Computed values

ordered Zr0.25Ti0.75O2 in No. 115, -1.2% equibiaxial strain in (001); rigid-ion Morse (force field); volume 12 Å³/atom
Sn2PbSi5 in Cmm2; DFT-r2SCAN; volume 26 Å³/atom
AlGa4ScN6 in No. 156; PET-OMAD-S (machine-learned potential); volume 12 Å³/atom
greenockite (CdS); DFT-PBE; volume 26 Å³/atom; vs experimental value: volume = 25.12 Å³/atom (diffraction)
Ni3PtSi4 in Pm; DFT-PBE; volume 13 Å³/atom
ScTlS2 in No. 194, -1% equibiaxial strain in (0001); PET-OMAD-S (machine-learned potential); volume 22 Å³/atom
Sc2GeHfO7 in No. 8, -1% equibiaxial strain in (001); PET-MAD-S 1.6 (machine-learned potential); volume 13 Å³/atom
galena (PbS) in No. 225, uniaxial strain ε = +1.2% along [001]; DFT-PBEsol; volume 26 Å³/atom; vs experimental value: unstrained PbS (Fm-3m): volume = 26.15 Å³/atom (diffraction)
wurtzite AlN; DFT-PBE; volume 11 Å³/atom; vs experimental value: volume = 10.43 Å³/atom (diffraction)
Mg2Li in No. 194, uniaxial strain ε = +1% along [0001]; DFT-PBE; volume 22 Å³/atom
NiPtCo2Fe4 in No. 12; DFT-PBE; volume 12 Å³/atom
ordered Ga0.4Al0.6P in No. 119, under 3 GPa; GFN1-xTB (tight binding); volume 21 Å³/atom
HfN in P63/mmc, started as NiAs type; DFT-PBE; volume 12 Å³/atom; vs experimental value: HfN (Fm-3m): volume = 11.53 Å³/atom (diffraction)
HfGeSi2O8 in P3m1; DFT (LDA); volume 21 Å³/atom
Li6AsO5Cl in No. 216, +2.25% equibiaxial strain in (001); rSCAN; volume 12 Å³/atom
InGaAs2 in P3m1; DFT-PBEsol; volume 25 Å³/atom
AlGaTi in No. 109; DFT-PBEsol; volume 15 Å³/atom
Ge2BiSb3Te8 in No. 160, +1.5% equibiaxial strain in (0001); optB88-vdW; volume 34 Å³/atom
Cd2Hg2SeSTe2 in No. 25, -1% equibiaxial strain in (001); DFT (LDA); volume 29 Å³/atom
Mo2AlKO8 in No. 164, under 1.5 GPa; DFT-PBEsol; volume 15 Å³/atom
Ti4CN3 in R-3m, -3% biaxial strain in the (0001) plane; CHGNet 0.3.0 (machine-learned potential); volume 10 Å³/atom
tetragonal PbTiO3 in P4mm; DFT-PBE (remark: doubtful: it relaxed to a cell whose proportions differ from the given one's by over 8%); volume 14 Å³/atom; vs experimental value: volume = 12.68 Å³/atom (298 K, diffraction)
Sc2AlAs3 in P-6m2; SevenNet-l3i5 (machine-learned potential); volume 20 Å³/atom
ordered GaAs0.75Sb0.25 in No. 25; DFT-PBEsol; volume 24 Å³/atom